1. La2MoO6 in P21/c, neutral La vacancy, 36-atom cell: HSE06 computed widest band gap in the vicinity of the Fermi level 2.609 eV, computed electronic gap between occupied and empty levels 2.609 eV, total magnetic moment per cell 3 μB, maximum site-projected spin moment 0.900 μB [measured: undoped La2MoO6 (I-42m): band gap 3.65 eV (powder, absorption edge from reflection spectrum)]
2. Nb$_3$TiC$_2$Ge$_2$ in P3m1, neutral native C interstitial, 32 atoms per supercell: r2SCAN largest displacement of a host atom 0.115 angstrom
3. EuCrO$_4$(100) surface in I4$_1$/amd, 10.9 Å thick film: r2SCAN maximum site-projected spin moment 6.463 μB
4. Ti$_4$V$_2$C$_3$N$_3$ in P3m1, neutral antisite C on the N sublattice (site 2 of 3), 48 atoms per supercell: PBEsol+DMFT highest instantaneous on-site magnetic moment of the d electrons 1.764 μB
5. ZnMoF$_6$(11-20) surface in R-3, 13.0 Å thick film: GAM maximum site-projected spin moment 1.863 μB
6. Ca$_2$Pt$_4$GaSi$_3$ in C222, In incorporated on the Si sublattice (5-fold site), 1 in every 9 substituted: optPBE-vdW (remark: doubtful: it includes the strain energy of another functional's geometry) substitution energy 0.79 eV
7. Ru$_3$Rh(100) surface in Imm2, 6.7 Å thick film: r2SCAN+SOC WF 4.49 eV
8. AcZn$_2$VN$_4$(100) surface in I-42m, 8.0 Å thick film: r2SCAN computed smallest direct gap 0.894 eV
9. HfSn3S3Se5 in P3m1, neutral Se-on-Sn antisite (site 3 of 3), 36-atom cell, from the pure elements: vdW-DF-cx (remark: doubtful: it includes the strain energy of another functional's geometry) defect formation enthalpy ΔH$_f$ 1.78 eV
10. Ir$_3$Co$_4$(11-20) surface in R-3m, 5.2 Å thick film: PBEsol N(E) within ~0.2 eV of E$_F$ 1.394 states/eV per atom, spin polarization near the Fermi level -20.31 %, maximum site-projected spin moment 1.896 μB
11. CSi$_4$ in Imm2: r2SCAN+rVV10 N(E) within ~0.4 eV of E$_F$ 0.055 states/eV per atom
12. Cs$_2$AlF$_5$ in P4/mmm, Si incorporated on the Al sublattice, 1 in every 4 substituted: PBEsol (remark: doubtful) total magnetic moment per cell 0.111 μB, maximum site-projected spin moment 0.001 μB
13. Hf$_3$SnS$_8$ in P2/m, 2D sheet, 1-layer: HSE06+D3(BJ) computed smallest direct gap 2.379 eV, reciprocal of the direction-averaged inverse hole effective mass 0.376 m_e
14. In$_3$Ga$_4$P$_4$As$_3$ in R3m, Sn incorporated on the P sublattice (next to 4 In), 1 in every 12 substituted: TASK (remark: doubtful: the moment doesn't fit the electron count, so bands are partly filled on this k-mesh) computed widest band gap in the vicinity of the Fermi level 0.435 eV, computed electronic gap between occupied and empty levels 0.000 eV
15. FeCoPt2Ni3 in P2/m: EAM (force field) aggregate shear-wave velocity V$_S$ 2.022 km s⁻¹, Θ$_D$ (elastic) 295.9 K
16. MnPtF$_6$(10-10) surface in R-3, 6.0 Å thick film: r2SCAN (remark: not the ground state) maximum site-projected spin moment 4.061 μB
17. GaAl$_2$Sb$_3$ in P2, neutral antisite Ga on the Sb sublattice (next to 3 Al and 1 Ga), 24-atom supercell, referenced to the pure elements: optB88-vdW (remark: doubtful: it includes the strain energy of another functional's geometry) defect formation enthalpy ΔH$_f$ 1.39 eV
18. BaIrGa$_2$(11-20) surface in R-3m, 8.6 Å thick film: LDA WF 3.42 eV
19. Ba2Zn2Al in C2/m, Au substituting for Zn (9-fold site), 1 in 12: PBEsol N(E) within ~0.4 eV of E$_F$ 0.772 states/eV per atom
20. ZrNi$_5$B$_2$(100) surface in Immm, 5.1 Å thick film: PBEsol surface energy 2.78 J m-2
21. Mg$_2$Ni$_3$As in P6$_3$/mmc: PBEsol min. optical phonon freq. at Γ (imag. as negative) 113.2 cm⁻¹
22. YNb2Pd9 in P4/mmm, neutral Pd vacancy (site 2 of 4), 24-atom cell, from the pure elements: HSE06 (remark: doubtful: it includes the strain energy of another functional's geometry) defect formation enthalpy ΔH$_f$ 2.22 eV
23. wolframite-type NiMoO4 in P2/c, Ca substituting for Mo, 25% Ca: mBEEF (remark: not the ground state) total magnetic moment per cell 4 μB, maximum site-projected spin moment 0.983 μB
24. Hf$_3$Co$_2$Ni$_4$Si$_6$ in C2/m, neutral antisite Si on the Co sublattice, 45-atom supercell, referenced to the pure elements: OFR2 (remark: doubtful: it includes the strain energy of another functional's geometry) defect formation enthalpy ΔH$_f$ 1.61 eV